DFT results

Q: What does PBEsol give for cubic AlF<sub>6</sub>La [Fm-3m] (+2% uniaxial strain along [110])?
A: The volume per atom is 17.7 Å3/atom.

Task: estimate the PET-MAD-S 1.6 (machine-learned potential) result for orthorhombic CuO<sub>2</sub>Sr (at 5 GPa).
Answer: volume per atom 13.5 Å3/atom

Task: estimate the PBEsol result for hexagonal CoCu<sub>6</sub>Pt [P-6m2].
Answer: volume per atom 11.8 Å3/atom

Task: estimate the PBEsol result for Co4Ni [Immm] (+2% biaxial strain in the (100) plane).
Answer: volume per atom 10.6 Å3/atom

Q: What does MACE-MPA-0 (machine-learned potential) give for Si13C [Imm2]?
A: The volume per atom is 18.9 Å3/atom.

Q: What does PBEsol give for monoclinic AuCdS<sub>2</sub>Tl [P2/c]?
A: The volume per atom is 24.7 Å3/atom.

Task: estimate the PBEsol result for rhombohedral Ni<sub>2</sub>Pb<sub>4</sub>Pt [R-3m].
Answer: volume per atom 21.1 Å3/atom

Q: What does r2SCAN give for trigonal Co<sub>8</sub>NbTaW<sub>2</sub> [P3m1] (-4.5% uniaxial strain along [1-100])?
A: The volume per atom is 11.8 Å3/atom.

Q: What does rVV10 give for hexagonal B<sub>2</sub>InN<sub>3</sub> [P6<sub>3</sub>/m] (at 2 GPa)?
A: The volume per atom is 11.0 Å3/atom.

Task: estimate the r2SCAN result for orthorhombic Ag<sub>2</sub>CuSnTe<sub>4</sub> [Ama2].
Answer: volume per atom 30.9 Å3/atom

In experiments on O3W (P21/c), the volume is 13.22 Å³/atom (diffraction).
Task: estimate the PBEsol result for hexagonal O<sub>3</sub>W [P6/mmm].
Answer: volume per atom 10.7 Å3/atom

Q: What does PBEsol give for MgCd3TeSe3 [R3m]?
A: The volume per atom is 29.2 Å3/atom.

Task: estimate the PBEsol result for trigonal AsCNbZr [P-3m1] (P-3m1 order with 10% unlike pairs).
Answer: volume per atom 14.9 Å3/atom

Task: estimate the PBEsol result for PbGeSi [P-3m1] (-1.2% biaxial strain in the (0001) plane).
Answer: volume per atom 25.8 Å3/atom

Q: What does vdW-DF2 give for cubic NbTaW<sub>2</sub> [Fm-3m]?
A: The volume per atom is 18.0 Å3/atom.

Task: estimate the HSEsol+SOC result for tetragonal InRu<sub>4</sub>Sc<sub>5</sub> [P4/mmm].
Answer: volume per atom 17.0 Å3/atom

Task: estimate the PET-OMAD-S (machine-learned potential) result for triclinic As<sub>2</sub>S<sub>2</sub>Sb<sub>4</sub>Se [P1] (P1 order).
Answer: volume per atom 26.9 Å3/atom

Q: What does rev-vdW-DF2 give for orthorhombic BrClSr [Cmmm]?
A: The volume per atom is 36.2 Å3/atom.

Q: What does PET-OMAD-S (machine-learned potential) give for tetragonal Cd<sub>2</sub>SbZr [I-4m2]?
A: The volume per atom is 21.3 Å3/atom.

Q: What does vdW-DF2 give for cubic CoO<sub>6</sub>PSr<sub>2</sub> [Fm-3m]?
A: The volume per atom is 11.6 Å3/atom.

Q: What does HSE06 give for Ta5Co4Mo [P4/mmm]?
A: The volume per atom is 14.4 Å3/atom.

Q: What does HSE06 give for cubic Hf<sub>6</sub>NiPt [Pm-3]?
A: The volume per atom is 19.4 Å3/atom.

Task: estimate the PET-OMat-S (machine-learned potential) result for orthorhombic Fe<sub>2</sub>Pd<sub>6</sub>V [Fmmm] (-2% uniaxial strain along [001]).
Answer: volume per atom 14.4 Å3/atom

In experiments on F3Fe (R-3c), the volume is 12.98 Å³/atom (diffraction).
Task: estimate the PBEsol result for ReO3-type F<sub>3</sub>Fe [Pm-3m] (spins parallel).
Answer: volume per atom 14.3 Å3/atom